crystal	symmetry	system	method	remark	result	expt.
β-Co(110) slab	-	8.6 Å slab	GGA-PBEsol	-	magnetization M 1.68 μB/atom	-
Ca2ZnP2	I4/mmm	silver atom occupying a calcium lattice site (AgCa), site fraction 1/10	DFT-LDA	doubtful: it includes the strain energy of another functional's geometry	substitutional energy 3.48 eV	-
V2N(110) slab	I4_1/amd	5.6 Å slab	GGA-PBE	-	work function Φ 3.59 eV	-
AlIn3AsSb3	R3m	-	GGA-PBEsol	-	Hill-averaged shear modulus GH 22.37 GPa; isotropic Young's modulus in the Voigt–Reuss–Hill (VRH) scheme 57.89 GPa; maximum phonon frequency at Γ (simulation cell) 302.4 1/cm; In4AsSb3–Al4AsSb3 mixing energy (P-43m endmembers as reference) 6.086 meV/atom; Poisson's ratio (Hill) 0.294; empirical Vickers hardness estimate 3.378 GPa	-
Ca2Mg4AsN3	Cm	neutral Li interstitial, 50-atom cell, from the pure elements	MACE-MPA-0 (machine-learned potential)	-	defect formation enthalpy ΔHf 0.11 eV	-
MoSeTe	P-3m1	isolated sheet, 4-layer-thick film	PBE+D3(BJ)	-	conduction band minimum below the vacuum level 4.43 eV	-
Zn2SiO4 phase II	-	neutral interstitial lithium atom (Li_i), periodic cell with 28 atoms	GGA-PBEsol	doubtful	M_tot per cell 0.237 μB; largest atomic spin magnetic moment 0.005 μB	-
NiAl2	Immm	-	MACE-MPA-0 (machine-learned potential)	-	atomic volume 13.3 A^3/atom	-
Fe2PtNi(110) slab	Pmmm	4.3 Å slab	GGA-PBE	-	surface formation energy 1.84 J/m²	-
HfSiC2	P63mc	(11-20) surface, 5.0 Å film	GGA-PBEsol	-	mean NN distance 1.913 Å; slab thickness between the outermost nuclei 3.637 Å; shortest interatomic distance d_min 1.802 Å	-
rock-salt ScS	-	-	PET-OMat-S (machine-learned potential)	-	ΔEf -1.87 eV per atom	formation enthalpy -413 kJ/mol (powder, 298 K, mass-loss Knudsen effusion)
rutile (TiO2)	-	(100) face, 13.9 Å slab	GGA-PBE	-	surface formation energy 0.60 J/m²	TiO2 (rutile, P42/mnm): mean surface energy 2.2 J/m² (surface enthalpy)
MnSb	P6_3/mmc	-	GGA-PBEsol	doubtful	density of electronic states g(E) within roughly 0.2 eV on either side of the Fermi level 0.749 states/eV per atom	-
Sn2GeSi3N8	Pm	-	GGA-PBE	-	atomic volume 12.9 A^3/atom	-
GeSi3	P3m1	-	HSEsol	-	calculated max. energy gap near EF 0.812 eV; calculated HOMO-LUMO gap 0.812 eV	-
SrHfRu2Ge2	Pmn2_1	-	GGA-PBE	-	a 4.427 Å; length of lattice vector b 7.390 Å; unit-cell parameter c 7.121 Å; volumetric mass density 8.747 g/cm³; mean NN distance 2.610 Å; shortest interatomic distance d_min 2.494 Å	-
2H-WS2	P6_3/mmc	neutral interstitial oxygen atom (O_i), 24-atom simulation cell, S-rich chemical potentials	rev-vdW-DF2	-	defect formation enthalpy ΔHf -0.06 eV	-
FeCoTi2	Fm-3m	-	r²SCAN	doubtful	density of electronic states g(E) within roughly 0.4 eV on either side of the Fermi level 0.485 states/eV per atom; spin polarisation near the Fermi level 46.84 %; Hill-averaged shear modulus GH 88.42 GPa; isotropic Young's modulus in the Voigt–Reuss–Hill (VRH) scheme 221.9 GPa; largest atomic spin magnetic moment 1.417 μB; FeTi–CoTi mixing energy (Pm-3m endmembers as reference) -6.530 meV/atom	-
Ti2WMoSi4	Pmm2	Zr substituting for Ti (next to 4 Mo, 6 Si and 2 Ti), 1 in 8	GGA-PBEsol	-	substitutional energy 0.47 eV	-
CrSiTe3	R-3	neutral chromium interstitial (Cr_i), periodic cell with 30 atoms	HSE	-	calculated max. energy gap near EF 0.290 eV; calculated HOMO-LUMO gap 0.000 eV; M_tot per cell 24 μB; largest atomic spin magnetic moment 4.091 μB	undoped CrSiTe3 (layered rhombohedral R-3): band gap 0.4 eV (single crystal, 300 K, UV-visible absorption)
W2S2SeTe	P3m1	niobium atom occupying a tungsten lattice site (NbW) (next to 3 S and 3 Te), site fraction 1/8	r2SCAN+rVV10	doubtful: it includes the strain energy of another functional's geometry	substitutional energy -1.11 eV	-
Zr3O	R-3c	neutral O vacancy, 32-atom cell	GGA-PBE	-	average outward displacement of the defect's nearest neighbors 0.008 Å; maximum change in position of a host atom 0.048 Å	-
Sc2Ge2S5	-	isolated sheet	LAK	-	conduction band minimum below the vacuum level 4.77 eV	-
α-AgF2	Pbca	sheet, 1 layer	rev-vdW-DF2	-	cleavage energy 0.55 J/m²	-